Computed values

crystal  symmetry  system  observed  functional  remark  cell volume per atom [Å^3/atom]
Ca2TlGaN2 (calcium thallium gallium nitride)  P4mm  -  -  SevenNet-0 (machine-learned potential)  -  17.8
Cu2Au6In  Immm  -  -  r2SCAN  -  16.7
Sb2S3  R-3c  at 0.5 GPa  Sb2S3 (Pnma) at ambient pressure: volume = 24.36 Å³/atom (diffraction)  r2SCAN  -  27.2
YCuSTe  R-3m  -  -  rev-vdW-DF2  -  24.2
Ca4Zn2N2AsP  Pm  -  -  PBEsol  -  18.7
ordered CdS0.4Se0.6  I4/mmm  -3.6% uniaxial strain along [001]  -  WC  -  21.1
MoMnIrGe  F-43m  -  -  OFR2  doubtful  13.7
Co3Cu2AgSb6 (cobalt copper silver antimonide)  R-3  -  -  PET-OMat-S (machine-learned potential)  -  19.0
GeSe  P63/mmc  -2.4% biaxial strain in the (10-10) plane  unstrained GeSe (Pnma): volume = 22.57 Å³/atom (diffraction)  HSE06  -  21.9
RuCo3Ni  R3m  -  -  PET-OMat-S (machine-learned potential)  -  11.6
NaYSSe  R3m  -  -  HSE06  -  24.1
ZrNiRh2  Pmmm  -  -  PET-OMat-S (machine-learned potential)  -  14.7
Cu2CdIn2Se5 (copper cadmium indium selenide)  Cm  -  -  HSE06  -  25.7
Cd-Ni compound CdNi2  Pnma  -  -  HSE12s  doubtful: the cell isn't fully relaxed  15.3
Sc2Ti6N  Fm-3m  -1.5% uniaxial strain along [001]  -  PBEsol  -  16.2
InB2N3  P63/m  -  -  r2SCAN+rVV10  -  11.0
Ta-Co-Ni compound TaCoNi2  Amm2  -  -  CHGNet 0.3.0 (machine-learned potential)  -  12.2
Ta-Mo-Co compound TaMoCo  P3m1  -  -  EAM (force field)  -  15.1
Mg-Sn-Bi compound MgSnBi2  P4/mmm  -  -  r2SCAN  -  28.2
Sr-Co-In compound Sr2Co2In  Immm  spins ferromagnetic  -  HSE06  -  26.7
Ca4Mg4Si3Ge  I4mm  -  -  HSE06  -  23.4
Ba3NiN2O  P4/mmm  -  -  r2SCAN  -  21.4
Ti3CoPt2Si3  P3m1  -  -  r2SCAN  -  16.3
Ba3Cu4Sb4 (barium copper antimonide)  C2/m  at 4 GPa  -  PBEsol  -  24.1